tetragonal NiTeO₄ (space group I4₁md) / PBE+U / site magnetic moment (max.): 1.70 μB / spontaneous magnetization: 0.00 T / magnitude of the spin polarisation P at the Fermi energy: 0.0 % / E(lowest non-FM order) − E(FM): -18 meV per magnetic atom
Mn2Co3NiGe2 (space group P-4m2) / r2SCAN / site magnetic moment (max.): 3.40 μB / spontaneous magnetization: 1.36 T / magnitude of the spin polarisation P at the Fermi energy: 100 % / E(lowest non-FM order) − E(FM): 86 meV per magnetic atom
monoclinic LaNi₈ (space group C2/m) / r2SCAN / site magnetic moment (max.): 0.68 μB / spontaneous magnetization: 0.40 T / magnitude of the spin polarisation P at the Fermi energy: 62 % / E(lowest non-FM order) − E(FM): 12 meV per magnetic atom
rhombohedral LuMgRh₄Bi₂ (space group R3̄m) / r2SCAN / site magnetic moment (max.): 0.48 μB / spontaneous magnetization: 0.15 T / magnitude of the spin polarisation P at the Fermi energy: 38 % / E(lowest non-FM order) − E(FM): 5 meV per magnetic atom
Sr4ZrRu3O12 (space group P21/c) / r2SCAN / site magnetic moment (max.): 1.13 μB / spontaneous magnetization: 0.28 T / E(lowest non-FM order) − E(FM): 49 meV per magnetic atom
monoclinic La₂NiTiO₆ (space group P2₁/c) / r2SCAN+U / site magnetic moment (max.): 1.69 μB / spontaneous magnetization: 0.00 T / E(lowest non-FM order) − E(FM): -6 meV per magnetic atom; vs measured: ordered moment = 2.05 μB (for Ni, 1.5 K, neutron powder diffraction)
cubic KFeAlH₆ (space group F4̄3m) / PBE / site magnetic moment (max.): 2.50 μB / spontaneous magnetization: 0.00 T / magnitude of the spin polarisation P at the Fermi energy: 0.0 % / E(lowest non-FM order) − E(FM): -153 meV per magnetic atom
tetragonal BaMoO₃ (space group P4/mmm) / r2SCAN+U / site magnetic moment (max.): 1.04 μB / spontaneous magnetization: 0.00 T / E(lowest non-FM order) − E(FM): -134 meV per magnetic atom
orthorhombic CeIr₂B₂ (space group Fddd) / r2SCAN / site magnetic moment (max.): 0.96 μB / spontaneous magnetization: 0.17 T / magnitude of the spin polarisation P at the Fermi energy: 29 %
trigonal MnMoI₆ (space group P312) / r2SCAN+U+rVV10 / site magnetic moment (max.): 4.48 μB / spontaneous magnetization: 0.29 T / magnitude of the spin polarisation P at the Fermi energy: 100 % / E(lowest non-FM order) − E(FM): 38 meV per magnetic atom
orthorhombic SmCrO₃ (space group Imma) / PBE (remark: 4f moments left out) / site magnetic moment (max.): 2.24 μB / spontaneous magnetization: 0.00 T / E(lowest non-FM order) − E(FM): -77.4 meV per magnetic atom
cubic FeRe₃O₁₂ (space group I4₁32) / r2SCAN+U (remark: the magnetic order is undecided) / site magnetic moment (max.): 4.06 μB / spontaneous magnetization: 0.00 T / E(lowest non-FM order) − E(FM): 0.0 meV per magnetic atom
triclinic Fe₃V₃O₁₀ (space group P1̄) / r2SCAN+U / site magnetic moment (max.): 3.95 μB / spontaneous magnetization: 0.79 T
rhombohedral LuSc₃FeCo₃ (space group R3̄m) / r2SCAN / site magnetic moment (max.): 2.38 μB / spontaneous magnetization: 0.22 T / magnitude of the spin polarisation P at the Fermi energy: 41 % / E(lowest non-FM order) − E(FM): 29 meV per magnetic atom
cubic BiMn₇O₁₂ / r2SCAN / site magnetic moment (max.): 3.40 μB / spontaneous magnetization: 1.58 T / magnitude of the spin polarisation P at the Fermi energy: 100 %
Co4Mn5S8Cl2 (space group P-4m2) / r2SCAN+rVV10 / site magnetic moment (max.): 4.07 μB / spontaneous magnetization: 0.00 T / E(lowest non-FM order) − E(FM): -192 meV per magnetic atom
triclinic Cd₈Mn₅I₂₆ (space group P1̄) / r2SCAN+rVV10 (remark: the magnetic order is undecided) / site magnetic moment (max.): 4.56 μB / spontaneous magnetization: 0.04 T / E(lowest non-FM order) − E(FM): -2 meV per magnetic atom
triclinic MoTcCl₇ (space group P1) / r2SCAN+rVV10 / site magnetic moment (max.): 1.54 μB / spontaneous magnetization: 0.00 T
tetragonal Li₂NiFe₂O₅ (space group I4/mmm) / r2SCAN+rVV10 / site magnetic moment (max.): 3.61 μB / magnitude of the spin polarisation P at the Fermi energy: 93 % / E(lowest non-FM order) − E(FM): -36 meV per magnetic atom
cubic Li₄VCl₆F (space group F4̄3m) / r2SCAN+U (remark: the magnetic order is undecided) / site magnetic moment (max.): 1.76 μB / spontaneous magnetization: 0.09 T / E(lowest non-FM order) − E(FM): 0.0 meV per magnetic atom
rhombohedral Ca₂Ni₃F₁₂ (space group R3̄) / PBE+U (remark: the magnetic order is undecided) / site magnetic moment (max.): 1.76 μB / spontaneous magnetization: 0.20 T / E(lowest non-FM order) − E(FM): 0.0 meV per magnetic atom
monoclinic PbMnSi₂O₆ (space group C2/c) / r2SCAN+U / site magnetic moment (max.): 4.27 μB / spontaneous magnetization: 0.00 T / E(lowest non-FM order) − E(FM): -1.9 meV per magnetic atom
cubic LiMnPdGe (space group F4̄3m) / PBE / site magnetic moment (max.): 3.77 μB / spontaneous magnetization: 0.81 T / magnitude of the spin polarisation P at the Fermi energy: 97 % / E(lowest non-FM order) − E(FM): 140 meV per magnetic atom
monoclinic TiH (space group C2/m) / r2SCAN / site magnetic moment (max.): 0.46 μB / spontaneous magnetization: 0.00 T / magnitude of the spin polarisation P at the Fermi energy: 0.0 % / E(lowest non-FM order) − E(FM): -19.4 meV per magnetic atom
rhombohedral AgRuF₆ (space group R3̄) / r2SCAN / site magnetic moment (max.): 1.58 μB / spontaneous magnetization: 0.00 T / E(lowest non-FM order) − E(FM): -2.5 meV per magnetic atom
orthorhombic Ba₂La₂Mn₄O₁₁ (space group Pmmm) / r2SCAN+U / site magnetic moment (max.): 3.28 μB / spontaneous magnetization: 0.00 T / magnitude of the spin polarisation P at the Fermi energy: 0.0 % / E(lowest non-FM order) − E(FM): -11 meV per magnetic atom
Cs2TcI5 (space group P4/mmm) / r2SCAN+rVV10 / site magnetic moment (max.): 2.90 μB / spontaneous magnetization: 0.00 T / E(lowest non-FM order) − E(FM): -118 meV per magnetic atom
tetragonal Ca₂FeO₃Br (space group P4/nmm) / r2SCAN+U+rVV10 / site magnetic moment (max.): 3.76 μB / spontaneous magnetization: 0.00 T / E(lowest non-FM order) − E(FM): -224 meV per magnetic atom
orthorhombic KNiCl₃ (space group Imma) / r2SCANh / site magnetic moment (max.): 1.63 μB / spontaneous magnetization: 0.00 T / E(lowest non-FM order) − E(FM): -134 meV per magnetic atom
tetragonal CsCo₂O₄ (space group I4̄) / r2SCAN+U / site magnetic moment (max.): 2.86 μB / spontaneous magnetization: 0.09 T / E(lowest non-FM order) − E(FM): -466 meV per magnetic atom
GdMnGe2O7 (space group Cmme) / r2SCAN+U / site magnetic moment (max.): 6.89 μB / spontaneous magnetization: 0.00 T / E(lowest non-FM order) − E(FM): -3 meV per magnetic atom
monoclinic Sr₅Co₂Fe₂O₁₁ (space group C2/m) / r2SCAN+U / site magnetic moment (max.): 3.72 μB / spontaneous magnetization: 0.00 T / E(lowest non-FM order) − E(FM): -266 meV per magnetic atom